Calculated properties

crystal; symmetry; system; theory; volume [Å^3/atom]; experiment
LiAsF4; Cmmm; at 8 GPa; MACE-MPA-0 (machine-learned potential); 11.2; -
B1 SrSe; -; -; LDA; 28.9; volume 30.23 Å³/atom (diffraction)